DFT results

Task: estimate the r2SCAN+rVV10 result for MgRh₂Ni(100) surface (I4̄m2) (d_slab = 7.5 Å).
Answer: DOS within ~0.2 eV of EF 1.152 states/eV per atom

Q: What does HSE12 give for the (11-20) surface of TiPd4Al3 (R-3m) (4.3 Å film)?
A: The electron work function is 4.65 eV.

Q: What does r2SCAN+rVV10 give for the neutral Li interstitial in MoTiTe₄ (P6̄m2) (24 atoms per supercell)?
A: The largest displacement of a host atom is 0.097 Å.

Task: estimate the r²SCAN result for IrNi₅Zn₄(110) surface (P4/mmm) (d_slab = 3.7 Å).
Answer: E_surf 2.01 J/m2

Q: What does optB88-vdW give for a Se atom occupying a S lattice site (site 1 of 2) in Ba₂CaB₂S₆ (C2/m) (site fraction 1/18) (remark: doubtful: it includes the strain energy of another functional's geometry)?
A: The substitutional energy is 0.74 eV.

Task: estimate the MS0 result for PdAgO₂(100) surface (C2/m) (d_slab = 17.2 Å) (remark: doubtful: it includes the strain energy of another functional's geometry).
Answer: E_surf 1.01 J/m2

Task: estimate the HSE result for the neutral Mg self-interstitial in Mg₁₄GaSn (Amm2) (32 atoms per supercell).
Answer: DOS within ~0.4 eV of EF 0.340 states/eV per atom

Q: What does HSE give for NaTbS₂(112̄0) surface (R3̄m) (d_slab = 7.9 Å)?
A: The ionisation energy is 5.41 eV.

Q: What does HSE give for Pd₂AuSnSb (P3m1)?
A: The DOS within ~0.4 eV of EF is 0.305 states/eV per atom.

Task: estimate the RS-DDH result for 2H-MoTe₂.
Answer: calculated maximum gap around the Fermi energy 1.059 eV and calculated energy gap between occupied and unoccupied states 1.059 eV
Experimentally, MoTe2 (P63/mmc) has a band gap of 1.0 eV (single crystal, resistivity versus temperature).

Task: estimate the r2SCAN+D3(BJ) result for HfSnS₃Te (Cm).
Answer: a 25.43 Å, cell parameter along the b axis 3.753 Å and c-axis length 6.455 Å

Task: estimate the PBEsol+DMFT result for the (110) surface of MnFe2CoNi2 (P4mm) (3.5 Å film).
Answer: long-time d-shell moment in the paramagnet (maximum over sites) 3.839 μ_B and largest equal-time local magnetic moment of any d shell 3.933 μ_B

Q: What does PBEsol+DMFT give for La2Ni2Ga (P4/mbm)?
A: The long-time d-shell moment in the paramagnet (maximum over sites) is 0.057 μ_B, the largest equal-time local magnetic moment of any d shell is 1.004 μ_B and the quasi-particle mass in units of the bare band mass is 1.155.

Task: estimate the GGA-PBEsol result for a Ti atom occupying an Y lattice site in Y₂ScAlN₄ (C2/m) (site fraction 1/8).
Answer: substitutional energy -0.33 eV

Q: What does HSE give for the (100) surface of RhSbO4 (I41md) (9.8 Å film)?
A: The ionisation energy is 6.93 eV.

Q: What does GGA-PBEsol give for Ge₅As (C2/m) (remark: doubtful: the cell and its end members may not have kept one structure)?
A: The mixing enthalpy (reference states: Ge and As, both in space group R3̄m) is -17.81 meV per atom.

Task: estimate the PET-OMat-S (machine-learned potential) result for Ni₂SeTe₂ (P1̄).
Answer: isotropic shear modulus μ (Hill approximation) 20.99 GPa, polycrystalline Young's modulus (Hill) 55.72 GPa, Poisson's ratio (Hill) 0.327, isotropic aggregate VP 3.353 km/s, vt (polycrystal) 1.700 km/s and Debye temperature ΘD from the average sound velocity 206.8 K

Task: estimate the PBE0 result for Sn2PbP2Se6 (P-3).
Answer: calculated energy band gap 1.39 eV

Task: estimate the GGA-PBEsol result for a film, in (110) orientation, of TiMnIrZn (~8 Å thick).
Answer: electron work function 4.62 eV

Q: What does DFT-LDA give for Li₃TaNb₂Co₃Al₃ (Cc) (remark: doubtful: it includes the strain energy of another functional's geometry)?
A: The heat of formation is -0.21 eV/atom.

Task: estimate the N12 result for a Li atom occupying an Ag lattice site (site 1 of 3) in Ag₂Cu (P3̄m1) (site fraction 1/24).
Answer: DOS within ~0.4 eV of EF 0.275 states/eV per atom

Q: What does AM05 give for a neutral Se-on-Al antisite in AgAlSe₂ (R3̄m) (28 atoms per supercell)?
A: The calculated maximum gap around the Fermi energy is 0.482 eV and the calculated energy gap between occupied and unoccupied states is 0.000 eV.
In the lab, undoped AgAlSe2 (I-42d) shows a band gap of 2.55 eV.

Q: What does r²SCAN give for a Sn atom occupying a Pb lattice site (site 2 of 2) in PbTiO₃ (C2/c) (site fraction 1/8) (remark: doubtful: it includes the strain energy of another functional's geometry)?
A: The substitutional energy is 0.00 eV.

Task: estimate the GGA-PBEsol result for Ti4MoIr5 (P4/mmm).
Answer: calculated energy band gap 0.00 eV

Q: What does HSE give for LaCrCl₆ (Fm3̄m) (remark: doubtful)?
A: The directionally averaged hole effective mass (harmonic mean) is 1.792 m₀.

Q: What does HSE give for a Cd atom occupying a Zn lattice site in CaZnAl (C2/m) (site fraction 1/12)?
A: The substitutional energy is 0.03 eV.

Q: What does HSE give for GaAl₅P₂As₄ (P3m1)?
A: The calculated maximum gap around the Fermi energy is 2.018 eV and the calculated energy gap between occupied and unoccupied states is 2.018 eV.

Task: estimate the r²SCAN result for YScAgCu (P4mm).
Answer: heat of formation -0.28 eV/atom

Task: estimate the rVV10 result for Ag substituting for Mn (next to 3 Br and 3 Cl) in Mn2Cl2BrI (Cm) (1 in 8) (remark: doubtful: the moment doesn't fit the electron count, so bands are partly filled on this k-mesh).
Answer: calculated maximum gap around the Fermi energy 1.002 eV and calculated energy gap between occupied and unoccupied states 0.000 eV

Q: What does GGA-PBEsol give for LiBaGaP₂(100) surface (C2/m) (d_slab = 21.6 Å)?
A: The E_surf is 0.94 J/m2.

Task: estimate the PET-OMat-S (machine-learned potential) result for TiTa5Ni2 (P-4m2).
Answer: heat of formation -0.10 eV/atom

Q: What does DFT-LDA give for Fe₃As (Pm3̄m) (remark: doubtful)?
A: The atomic volume is 10.7 Å³ per atom.